Simulation summary

Crystal, Symmetry, Case, Theory, Remark, Result, experiment
CdAu2GeSe2S2, C2, (201) surface, band alignment in G0W0 (on r2SCAN's bands), from the mean of two faces 0.4 eV apart, G0W0 ionization potential 7.15 eV; one-shot GW electron affinity at the most stable facet 4.36 eV, -
GaY6Se5, "C2/m, No. 12", -, r2SCAN+rVV10, -, total magnetic moment per atom 0.00 μ_B/atom, -
Y7CuMn8Te8O48, P1, -, r2SCAN+U, the magnetic order is undecided, total magnetic moment per atom 0.42 μ_B/atom, -
Zn3CuSr3, "Imm2, No. 44", -, r2SCAN, -, shear elastic modulus 11 GPa; Young's modulus (Y) 30 GPa, -
VCs4Cl6, "R-3c, No. 167", -, HSE06, -, theoretical minimum direct band gap 3.86 eV, -
SnGa4Sb2Te, "I-42m, No. 121", Br_i center, "r2SCAN+rVV10, against HSE06's band edges", -, EC − ED 0.02 eV; acceptor level above the VBM 0.77 eV; ionisation energy of the defect's deepest level with respect to the closer band edge 0.02 eV, -
NiRe3, "Pmmn, No. 59", -, r2SCAN+rVV10, -, total magnetic moment per atom 0.00 μ_B/atom, -
Ba2O5Se, "P21/c, No. 14", -, r2SCAN, -, cell volume per atom 18.8 A^3/atom, -
AlFe2Tm, "Pmma, No. 51", (001)-oriented surface, r2SCAN, "on (001), O nearest to Tm, H to Al", "Ea(H2O* dissociation, r2SCAN) 0.34 eV; r2SCAN transition-state energy for H2O dissociation -0.511 eV", -
Zr5La3N8, "R-3m, No. 166", Va_N⁰ center, r2SCAN, -, M_tot(with vacancy) − M_tot(pristine) 0.00 Bohr magnetons, -
apatite-type La3Ba2Si3O12F, -, -, "r2SCAN+U ΔSCF, scaled to measurement", -, estimated position of the lowest-energy 4f–5d absorption of trivalent cerium 3.87 eV, -
SrAcAl, P63/mmc, (10-13) surface, r2SCAN, -, electron work function 2.75 eV, -
scheelite-type strontium molybdate, "I41/a, No. 88", gap: G0W0, G0W0@r2SCAN, -, "theoretical Eg^dir (G0W0, no excitonic effects) 6.23 eV", -
La4GeSe3, "I4/mmm, No. 139", (101)-oriented surface, r2SCAN, -, surface formation energy 0.84 J/m2, -
Nb2Ta4C5, "C2/m, No. 12", N_i center, r2SCAN, -, binding energy of a single interstitial N atom 1.12 eV; excess volume of the cell with one added N atom over the pristine cell 0.8 Å3; change in total magnetic moment of the cell on adding one N atom 0.00 Bohr magnetons, -
Sn2Ni2Nd, "P4/nmm, No. 129", -, r2SCAN, 4f moments left out, total magnetic moment per atom 0.00 μ_B/atom, -
CrSc15Mg8O32, "R-3m, No. 166", -, PBE0, -, D_calc 3.60 g/cm3; energy above the convex hull of competing phases 39 meV per atom, -
Pd3YbB, "Pm-3m, No. 221", -, r2SCAN+rVV10, -, total magnetic moment per atom 0.00 μ_B/atom, -
AlTcTi2, "Fm-3m, No. 225", -, r2SCAN, -, shear elastic modulus 71 GPa; Young's modulus (Y) 188 GPa, -
In2IrBa, "Cmcm, No. 63", (010)-oriented surface, r2SCAN, -, electron work function 1.98 eV, -
AlY3N, "Pm-3m, No. 221", -, r2SCAN, -, shear elastic modulus 72 GPa; Young's modulus (Y) 172 GPa, -
SLAO, "P212121, No. 19", -, "an estimate of Ce³⁺'s light (PBEsol ΔSCF and a learned potential's force constants, scaled to measurement)", -, estimated Ce³⁺ 5d→4f emission energy 2.94 eV, -
magnesium sulfite, "R-3, No. 148", -, r2SCAN, -, E_f -2.02 eV atom⁻¹, MgSO3 (phase not stated): formation enthalpy = -2.09 eV/atom (298 K)
NaCaSiO4H, "P21, No. 4", -, r2SCAN, -, total magnetic moment per atom 0.00 μ_B/atom, -
CdMgLi2P2, "P-4m2, No. 115", -, HSE06+D3, -, total magnetic moment per atom 0.00 μ_B/atom, -
BaGe2O5, Cmce, (001) surface, r2SCAN+rVV10, -, electron affinity (semilocal DFT) 2.24 eV; E_vac − E_VBM (semilocal DFT) 5.05 eV, -
MnWP2, "P21/m, No. 11", -, r2SCAN, -, cell volume per atom 14.1 A^3/atom, -
AlMgLa3S7, "P63, No. 173", -, DD-r2SCANH with spin-orbit coupling, -, theoretical band gap Eg 3.75 eV, -
In2CuPS2, "I-4m2, No. 119", -, r2SCAN+rVV10, -, E_f -0.52 eV atom⁻¹, -
TcMo7S16, "Amm2, No. 38", -, r2SCAN+rVV10, -, D_calc 4.91 g/cm3; energy above the convex hull of competing phases 34 meV per atom; cohesive energy Ec 5.00 eV atom⁻¹, -
In2SnTe, I-42d, -, HSE06, -, theoretical minimum direct band gap 0.22 eV; theoretical fundamental gap including spin–orbit effects 0.00 eV, -
V4Ti2O9, "P-3c1, No. 165", -, r2SCAN, -, cell volume per atom 10.1 A^3/atom, -